Compound; Space group; System; Method; Remark; Result; measured
HfMoN2; P-6m2; -; PET-OMAD-S (machine-learned potential); -; heat of formation -1.1 eV atom⁻¹; -
TaNbN2; P-6m2; -; PET-OMAD-S (machine-learned potential); -; cell volume per atom 10 A^3/atom; -
CdCuGeO4; Pmc21, orthorhombic; -; MACE-MPA-0 (machine-learned potential); -; Debye temperature from elastic wave velocities 357.9 K; -
In2GaAlO6; R-3, rhombohedral; (11-20)-oriented surface, 5.3 Å film; PBEsol; -; ionization potential 6.4 eV; -
pyrite palladium diselenide; -; -; PBEsol; -; cell volume per atom 19 A^3/atom; PdSe2 (Pbca): volume = 21.20 Å³/atom (diffraction)
Fe3Ni2; C2/m, monoclinic; (001)-oriented surface, 5.5 Å film; PBE; -; E_vac − E_F 4.6 eV; -
lanthanum yttriate; P-3m1, trigonal; fluorine substituting for oxygen (next to 4 Y), 16.7% F; r2SCAN; -; "computed widest band gap in the vicinity of the Fermi level 3.758 eV; computed highest occupied to lowest unoccupied eigenvalue gap 0.000 eV"; -
Cd4As2S; P3m1, trigonal; (11-20)-oriented surface, 8.9 Å film; r2SCAN; doubtful: it includes the strain energy of another functional's geometry; surface energy γ 0.2 J m⁻²; -
ordered Si1.5Ge0.5C; I-4m2, tetragonal; nitrogen substituting for carbon, 25% N; PBEsol; -; "mean dopant–neighbour distance over the 4 closest atoms 1.871 Å; volume change per atom 7.157 %"; -
TiNb2Co4Al5; Pm; -; PBEsol; -; cell volume per atom 14 A^3/atom; -
PdSn4; -; (110)-oriented film, about 8 Å thick; BLYP; doubtful; electronic density of states near the Fermi level (within about 0.2 eV) 0.470 states/eV per atom; -
AlB2-type YB2; P6/mmm; -; PBEsol; -; cell volume per atom 12 A^3/atom; volume = 12.12 Å³/atom (diffraction)
ordered W0.8Mo0.2; R-3m, rhombohedral; vanadium substituting for molybdenum, 1 in 7; r2SCAN; -; electronic density of states near the Fermi level (within about 0.4 eV) 0.450 states/eV per atom; -
InGa3Sb2As2; Amm2, orthorhombic; -; PBE; -; cell volume per atom 28 A^3/atom; -
Al5GaAs2Sb4; C2, monoclinic; neutral antimony vacancy (next to 3 Al and 1 Ga), 36-atom cell, from the pure elements; PBE; doubtful: it includes the strain energy of another functional's geometry; formation energy 2.5 eV; -
scandium sesquitelluride; -; 2D form; HSE06; -; electron affinity χ 4.5 eV; -
K2BiAsSnS6; P3, trigonal; -; MACE-MPA-0 (machine-learned potential); -; cell volume per atom 28 A^3/atom; -
AlBN2; P3m1; (11-20) surface, 7.2 Å film; PBE0@PBE; -; computed lowest direct bandgap 4.394 eV; -
MoSSe; Cm; sheet, 1 layer; rev-vdW-DF2; doubtful; ionization potential 5.6 eV; -
α-PbO2-type germanium(IV) oxide; -; hydrogen substituting for oxygen, 1 in 16; SevenNet-0 (machine-learned potential); -; energy of substitution 3.6 eV; -
MgCd2Te2S; Imm2, orthorhombic; -; PBEsol; doubtful: it relaxed to a cell whose proportions differ from the given one's by over 8%; m_e* 0.12 mₑ; -
SrCuSb; P63/mmc; neutral Sb-on-Cu antisite, 24-atom cell, from the pure elements; PET-MAD-S 1.6 (machine-learned potential); -; formation energy 1.2 eV; -
Sb2Se3; -; sheet; PBEsol; -; electron affinity χ 4.9 eV; -
orthorhombic NaO4Cl; Cmcm; (001) surface, 14.2 Å film; PET-OMat-S (machine-learned potential); -; surface energy γ 0.1 J m⁻²; -
ordered Hf0.5Zr0.5O2; Cmmm, orthorhombic; (010)-oriented surface, 3.5 Å film; WC; -; E_vac − E_F 5.4 eV; -
lithium chromite; C2/m, monoclinic; -; r2SCAN; -; largest single-site spin moment (m_max) 2.805 Bohr magnetons; LiCrO2 (R-3m): ordered moment = 2.68 μB (for Cr, give or take 0.13)
BaPd2As2; P2/m, monoclinic; neutral arsenic vacancy, 30-atom cell; PBEsol; -; electronic density of states near the Fermi level (within about 0.4 eV) 0.456 states/eV per atom; -
barium yttrium tantalate; Fm-3m, cubic; (110)-oriented surface, 12.0 Å film; r2SCAN; doubtful: it includes the strain energy of another functional's geometry; surface energy γ 1.4 J m⁻²; -
LaPtIn; P-62m, hexagonal; lead substituting for indium, 11.1% Pb; r2SCAN; -; electronic density of states near the Fermi level (within about 0.4 eV) 0.584 states/eV per atom; -
spinel cobaltosic oxide; -; -; PBEsol; -; largest single-site spin moment (m_max) 2.176 Bohr magnetons; ordered moment = 3.02 μB (normal spinel, for Co)
face-centered cubic aluminium; -; -; revPBE; -; "electronic density of states near the Fermi level (within about 0.4 eV) 0.406 states/eV per atom; free-carrier plasma energy averaged over all directions 12.37 eV; (ρλ)_avg over directions 5.053 10⁻¹⁶ Ω m²"; plasma energy = 14.76 eV (Drude parameter), product of resistivity and mean free path = 7.6 10⁻¹⁶ Ω m² (single crystal, by Fuchs' model, residual resistivity against thickness)
ordered Zr0.5Ti0.5Si2; F222, orthorhombic; (110)-oriented surface, 6.4 Å film; PBE; doubtful: it includes the strain energy of another functional's geometry; surface energy γ 2.1 J m⁻²; -